DFT results

PBE+D3(BJ) gives NbWS₂Te₂ (P3m1) ([11̄00] axis strained uniaxially by -0.5%) an electronic density of states near the Fermi level (within about 0.2 eV) of 0.645 states/eV per atom, an energy relative to the unstrained structure of 0.244 meV atom⁻¹ and a uniaxial stress (tension positive) of -0.718 GPa.
DFT (PBEsol) gives Ni2PAs (P-6m2) (+3% biaxial strain in the (0001) plane, other dimensions held) (remark: without LO-TO splitting) a highest phonon wavenumber at q = 0 (without LO–TO splitting) of 302 cm⁻¹.
DFT (PBEsol) gives tetragonal GeO₂ ([001] axis strained uniaxially by +1.5%) a lowest q = 0 optical phonon frequency ν_opt (minus sign if imaginary) of 156.1 cm⁻¹, an ε∞ (isotropic average) of 4.485 and a zero-frequency electronic refractive index (directional average) of 2.118. As measured, unstrained GeO2 (P42/mnm) has an electronic permittivity of 4.1 (in the basal plane). As measured, unstrained GeO2 (tetragonal, rutile, P42/mnm) has a refractive index of 2.05.
PW91 gives In₂NSb (P3m1) an atomic volume of 25.5 Å3/atom.
DFT (PBE) predicts that Y₂O₃ (Pccn) (remark: doubtful: it includes the strain energy of another functional's geometry) has a ΔE relative to P42/mcm of -164.5 meV atom⁻¹.
DFT (PBE) predicts that Sr2TiSnO6 (Fm-3m) has an atomic volume of 13.0 Å3/atom.
PBE+D3(BJ) predicts that TiPBr (P3m1) (-1% biaxial strain in the (0001) plane) (remark: doubtful) has an ε∞ (isotropic average) of 16.22 and a zero-frequency electronic refractive index (directional average) of 4.028.
DFT (PBE) predicts that IrCo₃Si₄ (Pm) has an electronic density of states near the Fermi level (within about 0.2 eV) of 0.408 states/eV per atom, a DOS spin polarization near EF of -17.28 % and a maximum site-projected spin moment of 0.301 μB.
PBE+D3(BJ) predicts that HgO (Imm2) has a formation enthalpy of -0.21 eV/atom. When HgO (Pnma) is measured, the formation enthalpy is -0.471 eV/atom (298 K).
GFN1-xTB (tight binding) gives GeSi₅ (Pmma) ([010] axis strained uniaxially by -1.6%) an average electron effective mass of 0.35 m₀.
DFT (r2SCAN) predicts that a sheet of Zr3Cl4F2 has a calculated energy band gap of 1.35 eV.
DFT (r2SCAN) predicts that KFeSe₂ (C2/c) has a maximum site-projected spin moment of 3.334 μB. As measured, it has an ordered moment of 3 μB (for Fe, give or take 0.2).
WC predicts that InCuO (Cmme) has a calculated energy band gap of 0.00 eV.
DFT (PBEsol) gives beta-Fe₂PO₅ (I4₁/amd) (-2% isotropic strain within the (001) plane) a total magnetic moment per atom of 0.00 Bohr magnetons per atom.
HSE06@PBE gives GaAlAsSb (R3m) (+2% uniaxial strain along [0001], other dimensions held) a calculated energy band gap of 0.90 eV.
DFT (PBE) gives dhcp Pd (P63/mmc) (+1% biaxial strain in the (0001) plane) a lattice strain Δd/d0 of the (0001) planes of -0.985 %.
DFT (LDA) gives CsNa₄ (Immm) (remark: without LO-TO splitting) a highest phonon wavenumber at q = 0 (without LO–TO splitting) of 117 cm⁻¹.
DFT (PBE) predicts that ScGe₂TaO₈ (I4̄) (in the ScZr₂TaO₈ lattice) has an average distance from each atom to its closest neighbor of 1.906 Å and an avg. 1NN shell distance (Ge site) of 2.175 Å.
DFT (r2SCAN) predicts that orthorhombic Ba₂LaCu₃O₇ (at 5 GPa) has an electronic density of states near the Fermi level (within about 0.4 eV) of 0.271 states/eV per atom.
PBE0@PBE gives GaAl₂PAs₂ (I4̄m2) (+1% isotropic strain within the (001) plane) a calculated direct gap Eg,dir of 2.532 eV.
PBE0@PBE predicts that Pb₂SbPO₆ (Fm3̄m) (in the Ba₂SbPO₆ lattice) has a calculated direct gap Eg,dir of 4.082 eV.
PET-MAD-S 1.6 (machine-learned potential) predicts that ScHfH₄ (R3̄m) has an incompressibility of 100 GPa.
DFT (LDA) predicts that SbNbS₄ (P3m1) has an electronic density of states near the Fermi level (within about 0.2 eV) of 0.610 states/eV per atom.
DFT (PBE) predicts that ScLaBiFeO₆ (R3) (remark: not the ground state) has a total magnetic moment per atom of 0.50 Bohr magnetons per atom.